DFT results

Task: estimate the r²SCAN result for trigonal Hg₂Sc₆B (P-3m1).
Answer: shear elastic modulus 38 GPa and E-modulus 97 GPa

Task: estimate the r²SCAN+U+rVV10 result for orthorhombic MnRbO₂ (Pmmn).
Answer: largest atom-resolved magnetic moment 3.33 μB, net magnetization 0.00 T and energy by which FM order is favored over the best competing order -48.5 meV per magnetic atom

Task: estimate the r²SCAN result for orthorhombic TlCdIr₄Ba₄ (Pmmm).
Answer: density ρ 10.07 g/cm3, E_coh 4.20 eV atom⁻¹ and density of states at the Fermi level 0.51 per eV per atom

Q: What does r²SCAN give for ZrTaRu2 (Fm-3m)?
A: The cell volume per atom is 16.5 Å³ per atom.

Task: estimate the GGA-PBE result for PdPb5Bi4 (I4/m).
Answer: total magnetic moment per atom 0.00 μB/atom

Q: What does r²SCANh give for monoclinic FeNa₂O₃ (C2/m)?
A: The r2SCANh band gap is 1.90 eV and the offset of the lowest direct bandgap above the fundamental bandgap with the r2SCANh hybrid functional is 0.14 eV.

Q: What does HSEsol give for orthorhombic ZnCs₂BrCl₃ (P2₁2₁2₁)?
A: The calculated direct band gap is 5.73 eV, the density ρ is 3.51 g/cm3 and the formation energy with respect to competing phases is 6 meV atom⁻¹.

Q: What does r²SCAN+U+rVV10 give for ScCrF5 (P21/m)?
A: The calculated direct band gap is 3.03 eV.

Q: What does r²SCAN give for cubic Co₄MgSc (F-43m)?
A: The cell volume per atom is 13.4 Å³ per atom.

Task: estimate the r²SCAN+U result for orthorhombic TiCrO₄ (Pmn2₁).
Answer: shear elastic modulus 114 GPa and E-modulus 294 GPa

Q: What does r²SCAN give for orthorhombic Ga₆Fe₆Gd (Immm)?
A: The cell volume per atom is 14.3 Å³ per atom.

Task: estimate the r²SCAN+rVV10 result for orthorhombic Zr₂Sc₃K₃O₁₀ (Cmcm).
Answer: shear elastic modulus 41 GPa and E-modulus 106 GPa

Q: What does r²SCAN give for hexagonal Nb₂Ti₆Se (P-62m)?
A: The total magnetic moment per atom is 0.00 μB/atom.

Q: What does HSE06+D3 give for monoclinic bismuth zinc titanate (Pm)?
A: The calculated bandgap energy is 2.64 eV.

Task: estimate the PBE+U result for orthorhombic PtNi₂O₄ (Cmmm).
Answer: largest atom-resolved magnetic moment 1.71 μB, net magnetization 0.00 T and energy by which FM order is favored over the best competing order -61 meV per magnetic atom

Task: estimate the a study of an altermagnet's splitting in HSE06 (with r²SCAN's k-mesh correction) result for CuMnWTe4 (P-42c).
Answer: mean altermagnetic spin-splitting energy calculated with the HSE06 hybrid functional 0.117 eV

Q: What does r²SCAN give for orthorhombic ZnPd₂Zr (Pmmn)?
A: The formation energy is -0.70 eV atom⁻¹.

Task: estimate the GGA-PBE result for cubic Fe₄MnSi₃ (Im-3m).
Answer: largest atom-resolved magnetic moment 2.48 μB, net magnetization 0.41 T, magnitude of the spin polarization at the Fermi level 100 % and energy by which FM order is favored over the best competing order 78 meV per magnetic atom
In experiments on Fe4MnSi3 (alloy, P63/mcm), the saturation moment per atom is 0.9523 μB (20 K, vibrating-sample magnetometry).

Task: estimate the GGA-PBE result for CsBaICl2 (Pnma).
Answer: formation energy -2.16 eV atom⁻¹

Task: estimate the r²SCAN result for Li2AlF5 (P-3).
Answer: formation energy -3.50 eV atom⁻¹

Task: estimate the r²SCAN result for tetragonal RuO₅P (P4/n).
Answer: density ρ 4.75 g/cm3, formation energy with respect to competing phases 30 meV atom⁻¹ and E_coh 5.05 eV atom⁻¹

Task: estimate the HSE result for monoclinic SnFr₄Po₂Se (Cm).
Answer: calculated bandgap energy 2.15 eV

Task: estimate the GGA-PBEsol result for tetragonal Ni₂MgCe₂ (P4/mbm).
Answer: log10(TK in K) 3.5, Kondo-model probability of an empty cerium 4f shell 37 % and average 4f hybridisation strength Δ in the 3 eV window just below EF 177 meV

Task: estimate the r²SCAN+rVV10 result for Sr3AsF3 (Pm-3m).
Answer: formation energy -2.78 eV atom⁻¹

Q: What does GGA-PBE give for tetragonal Cr₂CsOS₂ (P4/mmm)?
A: The total magnetic moment per atom is 0.00 μB/atom.

Task: estimate the r²SCAN result for trigonal BeNi₂Si₂ (P-3m1).
Answer: density ρ 5.41 g/cm3, E_coh 4.96 eV atom⁻¹ and density of states at the Fermi level 0.21 per eV per atom

Q: What does r²SCAN give for triclinic HgK (P-1)?
A: The formation energy is -0.27 eV atom⁻¹.
Measurements on HgK (P-1) find a formation enthalpy of -56.1 kJ/mol, or -0.291 eV/atom.

Task: estimate the rev-vdW-DF2 result for monoclinic titanium tritelluride (P2₁/m).
Answer: calculated bandgap energy 0.00 eV

Q: What does r²SCAN+rVV10 give for LiOH (P4/nmm)?
A: The density ρ is 1.56 g/cm3, the formation energy with respect to competing phases is -69 meV atom⁻¹ and the E_coh is 3.93 eV atom⁻¹.
In experiments on it, the density is 1.46 g/cm³ (tetragonal, 298 K) and the cohesive energy is 1111.1 kJ/mol, or 3.8387 eV per atom (standard enthalpy of atomisation at 298 K).

Q: What does GGA-PBE give for orthorhombic MoTa₂B₂ (Cmmm) (spin-restricted)?
A: The cell volume per atom is 12.3 Å³ per atom.

Q: What does r²SCAN+rVV10 give for LiOH·2H2O (Fdd2)?
A: The calculated bandgap energy is 5.30 eV.

Task: estimate the r²SCAN+rVV10 result for CaPb2UO6 (P21/c).
Answer: total magnetic moment per atom 0.00 μB/atom